EAM (force field) run on MoCo (R-3m) (remark: not the ground state) finished: volume = 14.0 Å³/atom
r²SCAN+D3(BJ) run on triclinic C10H5ClF2N2OS (P-1, #2) finished: volume = 11.4 Å³/atom; vs lab value: volume = 12.41 Å³/atom (296 K, diffraction)
r²SCAN run on tetragonal SrVMnP2 (I-4m2, #119) (remark: doubtful; without LO-TO splitting) finished: highest zone-center phonon frequency = 351 cm-1
HSE03 run on Cu2ZnSnS4 (I-42m), +2.25% uniaxial strain along [110], other dimensions held finished: computed smallest direct gap = 0.998 eV